1. Mg3BN3 in P4/mmm, at 5 GPa: HSE06 theoretical electronic band gap 1.36 eV
2. NiTi martensite: PBEsol volume per atom 13.3 Å^3/atom [expt.: volume = 13.64 Å³/atom (diffraction)]
3. BeCdO$_2$ in I$\bar{4}$2d, No. 122, pressurized to 6 GPa: r2SCAN (remark: without LO-TO splitting) top zone-centre optical mode 728 cm-1
4. Hg$_3$Se$_2$Te in P3m1, No. 156: r2SCAN (remark: without LO-TO splitting) top zone-centre optical mode 171 cm-1
5. Ra$_2$AuInO$_4$ in P4/mmm, No. 123, +1.5% biaxial strain in (110), no Poisson relaxation: PBEsol strain energy E$_s$ 5.495 meV atom⁻¹, average in-plane normal stress (+ tensile, − compressive) 3.012 GPa
6. CaNi$_3$ in R$\bar{3}$m, No. 166: HSE06 (remark: without LO-TO splitting) top zone-centre optical mode 241 cm-1
7. CsKSe in F$\bar{4}$3m, No. 216: MACE-MPA-0+D3(BJ) (machine-learned potential) incompressibility 12 GPa
8. HgZn$_8$ in I4/mmm, No. 139: HSE06 (remark: without LO-TO splitting) top zone-centre optical mode 151 cm-1
9. K2HfCl2I4 in C2/m, -2.4% uniaxial strain along [001]: HSE06 theoretical electronic band gap 2.98 eV
10. Li4NCl in R-3m, -0.5% biaxial strain in the (0001) plane: LDA volume per atom 11.8 Å^3/atom
11. SrCuNiP$_2$ in I$\bar{4}$m2, No. 119: PET-OMat-S (machine-learned potential) lowest ω$_{opt}$(Γ) (< 0 if imaginary) 82.85 cm-1
12. MgSc$_2$HfO$_6$ in R3, No. 146: HSE06 (remark: without LO-TO splitting) top zone-centre optical mode 680 cm-1
13. dihafnium sulfide in P$\bar{3}$m1, No. 164: r2SCAN+SOC volume per atom 19.3 Å^3/atom
14. K$_3$Ta$_2$AsO$_9$ in P$\bar{3}$m1, No. 164: PBEsol Voigt–Reuss–Hill shear modulus 133.7 GPa, VRH-averaged elastic modulus E 326.1 GPa, elastic stiffness coefficient c$_{11}$ 365.4 GPa, elastic stiffness coefficient c$_{12}$ 101.3 GPa, elastic stiffness coefficient c$_{13}$ 115.0 GPa
15. Zn6HgSe3Te4 in R3m, on the lattice of Cd6HgSe3Te4: r2SCAN+SOC theoretical electronic band gap 0.00 eV
16. RbAg$_2$F$_3$ in Immm, No. 71, in the RbNa$_2$F$_3$ lattice: PBEsol mean nearest-neighbor separation 2.337 Å, average distance from the Ag site to its 5 nearest neighbors 2.326 Å